DFT results

| Formula | Space group | measured | Method | Remark | Formation energy per atom [eV atom⁻¹] |
|---|---|---|---|---|---|
| TiZr3P2Se4 | Pm | - | rVV10 | - | -1.26 |
| Mo2W8NbTa | P-1 | - | r2SCAN+SOC | doubtful: it includes the strain energy of another functional's geometry | -0.06 |
| Sn8Co3Fe | P422 | - | BEEF-vdW | - | 0.02 |
| PdRb2SeS | C2/m | - | MACE-MPA-0 (machine-learned potential) | - | -0.88 |
| AuCuSc2Te4 | I-42m | - | r2SCAN+SOC | - | -0.72 |
| W2VS4 | C2/m | - | HSE06 | - | -0.87 |
| Ca6SeS4 | C2/m | - | r2SCAN | - | -2.18 |
| Sc3VRu4 | P4/mmm | - | HSE06 | - | -0.69 |
| PdCuSr2Ba2O4Se2 | I-4m2 | - | MACE-MPA-0 (machine-learned potential) | - | -1.80 |
| PbSnGe2CSi3 | Pm | - | PBEsol | - | 0.36 |
| TiV2Ru | Immm | - | PET-MAD-S 1.6 (machine-learned potential) | - | -0.41 |
| Bi2Li4RbCs | Pmm2 | - | AM05 | - | -0.47 |
| MoZnN2 | P63/mmc | - | r2SCAN | - | -0.42 |
| MgScAgNi | F-43m | - | r2SCAN | - | -0.24 |
| SnZn4S5 | Imm2 | - | r2SCAN | - | -0.78 |
| ScZr4Mg | Cmmm | - | r2SCAN+rVV10 | - | 0.05 |
| LiSr2AuO4 | P4/mmm | - | HSE06 | - | -1.88 |
| Cd3Be2S4Se | R3m | - | MACE-MPA-0 (machine-learned potential) | - | -0.64 |
| Pt3Fe | P4/mmm | Pt3Fe (Pm-3m): formation enthalpy -82.6 kJ/mol (give or take 0.024) | r2SCAN-L | - | -0.20 |
| Hg2MgSSe2 | P3m1 | - | r2SCAN+SOC | - | -0.69 |
| Ga3AlO6 | R-3 | - | HSE06 | - | -2.20 |
| NaTlS | P3m1 | - | PBEsol+D3 | - | -0.78 |
| WIr2Ni | I4/mmm | - | RPA@r2SCAN | - | -0.23 |
| FeIr2Cd3 | P4/mmm | - | LDA | not the ground state | 0.36 |
| chalcopyrite cadmium germanium phosphide | - | formation enthalpy -97.2 kJ/mol | r2SCAN+SOC | doubtful: it includes the strain energy of another functional's geometry | -0.17 |
| SnAgNi2 | Cmcm | - | rSCAN | doubtful: it includes the strain energy of another functional's geometry | -0.01 |
| diantimony pentoxide (Sb2O5) | C2/c | formation enthalpy -234 kcal/mol, or -1.45 eV/atom (298 K) | optB86b-vdW | doubtful: it includes the strain energy of another functional's geometry | -1.44 |
| Al3NPAs | Imm2 | - | LDA | doubtful: it includes the strain energy of another functional's geometry | -0.73 |
| SnMgPAs | I212121 | - | TPSS | doubtful: it includes the strain energy of another functional's geometry | -0.36 |
| Ba3Bi2O5Se | P4/mmm | - | SevenNet-0 (machine-learned potential) | - | -1.89 |
| Cd2BaF6 | Immm | - | r2SCAN | - | -2.99 |
| Co2NiAl2 | R3m | - | RPA@PBEsol | doubtful: it includes the strain energy of another functional's geometry | -0.29 |